DFT results

formula & space group & case & experimental value & functional & remark & result \\
\hline
Ta$_2$Pt$_3$S$_4$Se$_6$ & P3m1, No. 156 & - & - & r2SCAN-L & doubtful: it includes the strain energy of another functional's geometry & formation enthalpy -0.63 eV/atom \\
InLaS$_2$ & R$\bar{3}$m, No. 166 & - & - & DFT (PBEsol) & - & min. optical phonon freq. at Γ (imag. as negative) -49.30 1/cm \\
Mg$_2$LaAu$_2$Ga$_2$ & R$\bar{3}$m, No. 166 & - & - & LDA (VWN) & - & density of electronic states g(E) within roughly 0.2 eV on either side of the Fermi level 0.716 states/eV per atom \\
Ga$_3$Se$_2$S & P3m1, No. 156 & -0.75% biaxial strain parallel to (0001) & - & PBEsol+D3(BJ) & - & m$_e$* 0.42 mₑ \\
YTaO4 & P-4m2 & at 2.5 GPa & YTaO4 (C2/c) at ambient pressure: optical gap 5.0 eV (single crystal, absorption edge from Tauc plots of polarized transmittance) & GW (G0W0@LDA) & - & theoretical minimum direct energy gap 4.374 eV \\
W₂ReS₄Se₂ & Cm & - & - & rev-vdW-DF2 & - & volume 18.6 A^3/atom \\
ordered CaS$_{0.25}$Se$_{0.75}$ & R$\bar{3}$m, No. 166 & - & - & DFT (r2SCAN) & - & volume 25.5 A^3/atom \\
ScAgO$_2$ & P6$_3$/mmc, No. 194 & - & - & PET-MAD-S 1.6 (machine-learned potential) & - & volume 13.8 A^3/atom \\
trigonal Nb₂SSeTe₂ & P3m1, no. 156 & (0001)-plane biaxial strain: +0.5% & - & DFT-LDA & - & theoretical band gap 0.00 eV \\
Ga4NP2As & P3m1 & P3m1 order with 40% unlike pairs & - & PET-OMAD-S (machine-learned potential) & - & total energy minus that of the P3m1 configuration in which 20% of pairs are unlike -3.855 meV/atom \\
InGa3P2Sb2 & Cmm2 & on the lattice of InAl3P2Sb2 & - & DFT (r2SCAN) & - & modulus of rigidity (Hill average) 37.62 GPa; E$_{Hill}$ 93.53 GPa; Poisson's ratio (Hill) 0.243; longitudinal sound velocity v$_l$ (polycrystalline) 4.688 km s⁻¹; speed of sound (shear waves, polycrystal) 2.732 km s⁻¹ \\
In$_2$B$_2$N$_3$Sb & Imm2, No. 44 & - & - & AM05 & - & theoretical band gap 0.00 eV \\